crystal; symmetry; system; measured; theory; remark; result
In2AgSbTe2; I-4m2, No. 119; -; -; r2SCAN+rVV10; -; computed smallest direct gap 0.12 eV
CePtSi2; Cmcm; (111) surface; -; r²SCAN; -; surface energy per unit area 1.37 J m⁻²
Nb3Sr2Li2O10(001); I4/mmm, No. 139; -; -; r²SCAN; -; work function 2.52 eV
chalcopyrite MgGeP2; -; -; -; derived from a search for surface states (r2SCAN); may differ on a face or cut of like energy; bulk bandgap retention at the surface with a semilocal functional 68 %
body-centered cubic V; -; -; density = 5.96 g/cm³ (bcc, 293 K); GGA-PBEsol; -; "calculated density 6.53 g/cm3; E_hull (compound itself excluded from the hull) 0 meV atom⁻¹; DOS at E_F 1.71 per eV per atom"
BiInTe; Pnma; -; -; r²SCAN; -; high-frequency dielectric constant ε_∞ (r2SCAN) 14.46
AlSc3O6(11-20); R-3, No. 148; -; -; r²SCAN; -; surface energy per unit area 1.65 J m⁻²
ZnBiO3(01-15); R3, No. 146; -; -; r²SCAN; -; surface energy per unit area 0.48 J m⁻²
cubic AlLaO3; Pm-3m, No. 221; -; AlLaO3 (R-3c): band gap = 5.6 eV (single crystal, optical measurement); HSE; -; computed smallest direct gap 5.02 eV
Cu2SiTe3(100); Cc, No. 9; -; -; r²SCAN; may be polar; surface energy per unit area 0.40 J m⁻²
Al4Fe5Si(110); P4/mmm, No. 123; -; -; r²SCAN; -; work function 4.56 eV
AgCu4Sc(100); F-43m, No. 216; -; -; r²SCAN; -; surface energy per unit area 1.61 J m⁻²
Y16CuW7O48; P1; -; -; r²SCAN; -; E_f -3.15 eV atom⁻¹
ZnTi6Sb(0001); P-6m2, No. 187; -; -; r²SCAN; -; surface energy per unit area 1.62 J m⁻²
Ti3WC4; R-3m; -; -; r2SCAN+rVV10; -; E_f -0.78 eV atom⁻¹
Zr5N2; C2/c, No. 15; -; -; GGA-PBEsol; -; volume 16.8 Å³ per atom